Simulation summary

| crystal | space group | system | functional | remark | result | experiment |
|---|---|---|---|---|---|---|
| CsTiSeS2 | P-1 | (100) surface, 5.4 Å film | AM05 | doubtful: it includes the strain energy of another functional's geometry | γ_surf 0.22 J/m2 | - |
| lanthanum(III) tungstate | No. 15 | Ru_W (4-fold site), 1/6 substitution | BLYP | - | total spin magnetic moment of the cell 2 Bohr magnetons; largest local magnetic moment (spin contribution) 0.993 Bohr magnetons | - |
| nickel sulfate | No. 63 | S_i^×, 48-atom supercell | TASK | not the ground state | total spin magnetic moment of the cell 15.99 Bohr magnetons; largest local magnetic moment (spin contribution) 1.762 Bohr magnetons | - |
| Cs2SrZn2Se4 | No. 12 | - | MS0 | - | calculated Eg^dir 2.387 eV | - |
| RbCrSe2 | No. 160 | - | r²SCAN+rVV10 | - | largest local magnetic moment (spin contribution) 3.116 Bohr magnetons | - |
| MoAl3Cu2 | No. 44 | - | GGA-PBEsol | doubtful: the cell and its end members may not have kept one structure | mixing energy relative to MoAl5 and MoCu5 in the R32 structure -184.0 meV per atom | - |
| CsLiHgSe2 | No. 12 | - | HSE06 | - | calculated maximum bandgap in the neighbourhood of the Fermi energy 2.937 eV; calculated occupied-unoccupied gap 2.937 eV | - |
| Zr2ZnIn | P4/mmm | (110) surface, 8.6 Å film | GGA-PBEsol | - | density of states within about 0.2 eV of the Fermi energy 0.981 states/eV per atom | - |
| Mg2CdHg5S8 | No. 121 | - | PET-MAD-S 1.6 (machine-learned potential) | - | volume 25.1 Å³/atom | - |
| potassium hexachloromanganate(IV) | No. 225 | - | r²SCAN | - | volume 25.3 Å³/atom | volume = 24.92 Å³/atom (diffraction) |
| MgLa2Ni4Ge3 | No. 115 | Ge_i^×, vs. pure elements, 30 atoms/cell | PET-OMat-S (machine-learned potential) | doubtful: a label or description may not fit the structure that was computed | formation enthalpy 1.01 eV | - |
| bcc tantalum | - | - | GGA-PBEsol | - | density of states within about 0.2 eV of the Fermi energy 1.330 states/eV per atom; Fermi velocity averaged over the Fermi surface 6.051 10⁵ m/s | - |
| Sc2SbSe | No. 187 | (11-20) surface, 7.9 Å thick | r²SCAN | - | workfunction 3.93 eV | - |
| BaCa2ZnSe4 | No. 63 | Ca_Zn^×, vs. pure elements, 32 atoms/cell | PET-OMat-S (machine-learned potential) | - | formation enthalpy -1.33 eV | - |
| SnGeS2Se2 | No. 11 | Ga_Sn, 1/4 substitution | vdW-DF2 | doubtful: the moment doesn't fit the electron count, so bands are partly filled on this k-mesh | total spin magnetic moment of the cell 0.777 Bohr magnetons; largest local magnetic moment (spin contribution) 0.190 Bohr magnetons | - |
| LaAlB2O6 | R-3 | S substituting for O, 2.38% S | r²SCAN+D4 | doubtful: the cell isn't fully relaxed | calculated maximum bandgap in the neighbourhood of the Fermi energy 4.511 eV; calculated occupied-unoccupied gap 4.511 eV | - |
| RbK3Ag2Sb2 | No. 6 | V_K^× (site 3 of 3), vs. pure elements, 32 atoms/cell | GGA-PBEsol | - | formation enthalpy 1.67 eV | - |
| AuCu5Zn2 | No. 55 | Pt_Au, 1/4 substitution | mBEEF | - | density of states within about 0.4 eV of the Fermi energy 0.277 states/eV per atom | - |
| tetragonal scheelite bismuth vanadate | - | Ti_V, 1/4 substitution | r²SCAN | - | lattice parameter along the a axis 5.137 Å; cell parameter along the c axis 11.48 Å; average bond length at the dopant site (4 nearest neighbors) 1.840 Å; relative change in mean atomic volume -0.619 % | - |
| matlockite-type BaFI | P4/nmm | - | HSE06 | - | calculated Eg 4.91 eV | - |
| open-framework silicon (Si24) | - | Cl_Si (site 1 of 3), 1/60 substitution | r²SCAN | - | substitutional energy 2.04 eV | - |
| Ru3Co | No. 194 | (0001) surface, 8.3 Å thick | GGA-PBEsol | - | γ_surf 2.94 J/m2 | - |
| Ga6PAs4Sb | No. 8 | P_As^× (site 2 of 4), vs. pure elements, 36 atoms/cell | GGA-PBEsol | - | formation enthalpy -0.15 eV | - |
| MgPd4Sb | C2/m | neutral Sb-on-Pd antisite (next to 2 Mg, 7 Pd and 3 Sb), 36-atom cell | GGA-PBEsol | - | density of states within about 0.4 eV of the Fermi energy 0.383 states/eV per atom | - |